[DFT-HSE06] TaNbPd4 intermetallic [Cmmm], biaxially strained by -2% in the (001) plane: calculated energy band gap = 0.00 eV
[rVV10] C2H4N2S2 [P2_1/c], at 3 GPa: mean atomic volume = 10.6 Å3/atom
[DFT-r2SCAN] NbRu2Ni [P4/mmm], -1.2% biaxial strain in the (100) plane: mean atomic volume = 13.5 Å3/atom
[DFT-HSE06] rhodium rhenium arsenide (Rh3ReAs4) [Pm]: mean atomic volume = 15.3 Å3/atom
[MS-PBEl] NbNi2 intermetallic [I4/mmm]: E_form = -0.25 eV per atom
[MACE-MPA-0 (machine-learned potential)] Mn2Pd4InBi intermetallic [R-3m]: mean atomic volume = 17.4 Å3/atom
[SCAN0] Ag2CdSnTeS2Se [Cm], +1.2% uniaxial strain along [010]: calculated energy band gap = 1.57 eV
[DFT-PBEsol] SrMnPb intermetallic [P4/nmm], at the lattice parameters of SrMnGe: net magnetic moment μ = 0.86 μ_B/atom
[DFT-PBEsol] copper zinc tin sulfide [Aem2]: E_form = -0.41 eV per atom [observed: Cu2ZnSnS4 (I-4): formation enthalpy = -467.6 kJ/mol, or -0.6058 eV/atom]
[DFT-HSE06] Sc2ZrPd intermetallic [P4/mmm], biaxially strained by +1% in the (001) plane: calculated energy band gap = 0.00 eV
[DFT-HSE06] MgPb3Se2Te2 [R3m], -3% biaxial strain in the (10-10) plane, other dimensions held: calculated energy band gap = 0.76 eV
[rMS-RPBEl] cadmium silver bismuth antimonide (Cd4Ag4Bi3Sb) [I4mm]: electronic density of states near the Fermi level (within about 0.4 eV) = 0.330 states/eV per atom
[r2SCAN+rVV10] Re3SSe5 [Cm]: E_form = -0.27 eV per atom
[DFT-HSE06] lutetium(III) oxide [Cmcm], -3% equibiaxial strain in (010), other strain components zero: calculated energy band gap = 3.91 eV [observed: unstrained Lu2O3 (Ia-3): band gap = 5.5 eV]
[MACE-MPA-0 (machine-learned potential)] Ba2IrHgN [P4/mmm]: mean atomic volume = 27.8 Å3/atom
[DFT-r2SCAN] Pd5Au intermetallic [P4/mmm]: calculated energy band gap = 0.00 eV
[SevenNet-l3i5 (machine-learned potential)] PtPd2Zn6 [C2/m], -2.25% biaxial strain in the (001) plane: total energy per atom referenced to zero strain = 4.589 meV per atom, average in-plane stress (tensile positive) = -2.235 GPa
[DFT-PBEsol] W2Pt2S6TeSe [Cm]: mean atomic volume = 19.5 Å3/atom
[DFT-PBEsol] Y2Zn2Cu intermetallic [C2/m]: avg. 1NN shell distance (Y site) = 3.246 Å
[rev-vdW-DF2] NTe [Cmcm], unrelaxed symmetry: Cmcm (remark: doubtful: two programs disagree under rev-vdW-DF2): E_form = 0.81 eV per atom
[DFT-HSE06] silver copper tin selenide (Ag2CuSnSe4) [I-4]: calculated energy band gap = 0.00 eV
[DFT-PBEsol] Ta4V6GeSi [P-3m1], biaxially strained by +1% in the (0001) plane: electronic density of states near the Fermi level (within about 0.4 eV) = 1.067 states/eV per atom, total energy per atom referenced to zero strain = 3.048 meV per atom, average in-plane stress (tensile positive) = 3.135 GPa
[r2SCAN+D3(BJ)] Ta2Mo2S7Te [P3m1]: density = 6.420 g/cm³, mean NN distance = 2.463 Å, a-axis length = 3.291 Å, unit-cell edge length c = 24.98 Å, ⟨dNN⟩ (Mo site, 6-fold coordination) = 2.492 Å
[DFT (LDA)] C10H22Cl4Se2Sn [C2/c], at 0.5 GPa: calculated direct gap Eg,dir = 2.772 eV
[MVS] Ir7Sn intermetallic [Fm-3m], [110] axis strained uniaxially by +2.4%: electronic density of states near the Fermi level (within about 0.2 eV) = 0.666 states/eV per atom
[PBEsol+D3(BJ)] Al3PAsSb [P3m1]: electron band mass = 0.32 m_0
[rev-vdW-DF2] bismuth selenide (Bi3Se4) [R-3m], biaxially strained by -2% in the (0001) plane: mean atomic volume = 28.9 Å3/atom [observed: unstrained Bi3Se4 (R-3m): volume = 29.67 Å³/atom (diffraction)]
[WC] FeCoAl2 intermetallic [P4/mmm]: electronic density of states near the Fermi level (within about 0.2 eV) = 0.736 states/eV per atom, ⟨vF⟩ = 2.876 10⁵ m/s, spin polarisation near the Fermi level = -56.09 %, largest single-site spin moment (m_max) = 0.546 μ_B
[PBEsol+DMFT] BaSrCrSnO6 [F-43m]: largest paramagnetic-state d-shell local moment at long times = 1.979 μ_B, maximum instantaneous local moment of a d shell = 2.314 μ_B
[MACE-MPA-0 (machine-learned potential)] RhAgP2O8 [C2/m], biaxially strained by +1% in the (001) plane: mean atomic volume = 13.2 Å3/atom
[optB88-vdW] titanium germanide (Ti3Ge) [Pm-3n]: calculated energy band gap = 0.00 eV
[rev-vdW-DF2] C2I4 [P2_1/c], at 2 GPa (remark: doubtful): hole effective mass (harmonic mean over directions) = 1.569 m_0